DFT results

## AlInMgS4 (Pnma)
hybrid DFT (HSE06) results
theoretical minimum direct band gap: 3.15 eV
theoretical band gap including spin-orbit coupling: 3.15 eV

## Na2KPO4 (I-42m)
hybrid DFT (HSE06) results
theoretical minimum direct band gap: 6.39 eV

## Si3O5S (C2/m)
hybrid DFT (HSE06) results
theoretical minimum direct band gap: 5.73 eV

## α-gallium oxyhydroxide
HSE06+D3 results
theoretical minimum direct band gap: 5.67 eV
theoretical band gap including spin-orbit coupling: 5.67 eV
density ρ: 5.31 g/cm³
energy relative to the most stable decomposition products: -15 meV/atom
experiment: density = 5.23 g/cm³ (orthorhombic, 298 K); GaO(OH) (α, orthorhombic, Pnma): optical gap = 5.27 eV (direct allowed, sol-gel film on quartz annealed at 300 C, UV-VIS absorption)

## NiAs-type BaO (P63/mmc)
hybrid DFT (HSE06) results
theoretical minimum direct band gap: 3.91 eV
theoretical band gap including spin-orbit coupling: 3.65 eV
experiment: BaO (Fm-3m): band gap = 3.95 eV; BaO (NaCl type, Fm-3m): smallest direct gap = 3.98 eV (single crystal, 2 K, direct gap at X point)

## Nb2Cu2TlRb3O2Te6 (P-1)
hybrid DFT (HSE06) results
theoretical minimum direct band gap: 1.98 eV
theoretical band gap including spin-orbit coupling: 1.90 eV

## InScSe3 (Cmc2_1)
r2SCAN+rVV10 results
theoretical minimum direct band gap: 1.59 eV

## K2Cr4O13 (P21/c)
hybrid DFT (HSE06) results
theoretical minimum direct band gap: 3.31 eV

## V3CuO8 (P-1)
hybrid DFT (HSE06) results
theoretical minimum direct band gap: 2.58 eV

## erbium monosilicate (C2/c)
hybrid DFT (HSE06) results
remark: 4f levels left out
theoretical minimum direct band gap: 6.11 eV
theoretical band gap including spin-orbit coupling: 5.92 eV

## β-gadolinium molybdate (P-42_1m)
hybrid DFT (HSE06) results
theoretical minimum direct band gap: 5.10 eV

## SnP2O7 (P-1)
hybrid DFT (HSE06) results
theoretical minimum direct band gap: 6.43 eV
theoretical band gap including spin-orbit coupling: 6.36 eV